compound  space group  expt.  theory  volume per atom [Å^3/atom]
NbCuF6  #225  -  LAK  17
ordered Hf0.25Zr0.75Al  #8  -  PBEsol  19
HfSi  #194  HfSi (Pnma): volume = 16.97 Å³/atom (diffraction)  PBEsol  23
CsBr2  #12  -  r2SCAN  47